Simulation summary

Task: estimate the rVV10 result for SnBeS2 (P-6m2).
Answer: theoretical electronic band gap 1.22 eV

Q: What does PBEsol+D3(BJ) give for In2AsSb (P-4m2) (biaxial ε_∥ = -0.75%, (100) plane)?
A: The theoretical electronic band gap is 0.00 eV.
Measurements on InAs0.50Sb0.50 (alloy, zinc blende, F-43m) find a band gap of 0.11 eV (film, 5 K, magneto-infrared transmission).

Task: estimate the LDA (VWN) result for wurtzite zinc selenide (P6_3mc).
Answer: theoretical electronic band gap 0.92 eV
Experimentally, it has a band gap of 2.8 eV (wurtzite, 300 K, direct).

Q: What does HSE06@PBE give for Cd3SSeTe (P1) (ordered, space group Cm, 71% unlike pairs)?
A: The theoretical electronic band gap is 1.13 eV.

Q: What does PBE give for A15 Mo3Ga (+1.5% [001] uniaxial strain)?
A: The theoretical electronic band gap is 0.00 eV.
Experiment gives unstrained Mo3Ga (Pm-3n) a band gap of 0 eV (a metal, no gap).

Q: What does PBEsol give for Li3NbS4 (P-43m)?
A: The theoretical electronic band gap is 2.79 eV.

Q: What does PBE+D4 give for Al5InN6 (P-3m1)?
A: The theoretical electronic band gap is 2.99 eV.

Task: estimate the PBE+D3(BJ) result for Hf3SnS8 (P-3m1) (+3% biaxial strain in the (0001) plane).
Answer: theoretical electronic band gap 0.88 eV

Task: estimate the TPSS result for Zr4SSe7 (Pm) (on the lattice of Sn4SSe7).
Answer: theoretical electronic band gap 0.50 eV

Task: estimate the GW (G0W0@PBEsol) result for anatase-type zirconia (with the lattice vectors of SnO2).
Answer: theoretical electronic band gap 5.62 eV
When ZrO2 (phase not stated) is measured, the band gap is 5.8 eV (gate oxide).

Task: estimate the PBEsol result for a sheet of HfZrNb2Se8 (on the lattice of HfZrTi2Se8).
Answer: theoretical electronic band gap 0.00 eV

Q: What does LDA give for WMoS3Se (Cm) (biaxial ε_∥ = -3%, (100) plane)?
A: The theoretical electronic band gap is 0.80 eV.

Q: What does PBEsol give for InGa3Al2N6 (P3m1)?
A: The theoretical electronic band gap is 1.09 eV.

Task: estimate the r2SCAN result for a free-standing 2D crystal of aluminum nitride (AlN).
Answer: theoretical electronic band gap 3.46 eV

Task: estimate the GW (G0W0@PBE) result for PbSrHf2O6 (P4/mmm) (under 12 GPa pressure).
Answer: theoretical electronic band gap 4.25 eV

Q: What does PBE+D3(BJ) give for TaMo3S6Se2 (Imm2) (-1% [100] uniaxial strain)?
A: The theoretical electronic band gap is 0.00 eV.